DFT results

chalcopyrite MgSiP2 (space group I-42d)
functional: HSE
ion-clamped dielectric constant: 7.46
RI: 2.73
birefringence: 0.042
electronic zero-frequency reflectivity R(0): 0.215
electronic contribution to the polarizability: 13.6 Å³ per formula unit
observed: electronic permittivity = 7.423 (single crystal, in the basal plane, ellipsometry)

calcium manganese fluoride CaMnF$_5$ (space group #15)
functional: r²SCAN+U and HSE06
ion-clamped dielectric constant: 2.16
ionic part of the relative permittivity: 3.64
RI: 1.47
birefringence: 0.058
electronic zero-frequency reflectivity R(0): 0.036
electronic contribution to the polarizability: 6.76 Å³ per formula unit

HgGeSe (space group #156)
functional: HSE
ion-clamped dielectric constant: 10.9
RI: 3.31
birefringence: 0.164
electronic zero-frequency reflectivity R(0): 0.287
electronic contribution to the polarizability: 15.0 Å³ per formula unit

SbSe$_2$ (space group #12)
functional: HSE
ion-clamped dielectric constant: 11.4
RI: 3.38
birefringence: 1.089
electronic zero-frequency reflectivity R(0): 0.295
electronic contribution to the polarizability: 15.8 Å³ per formula unit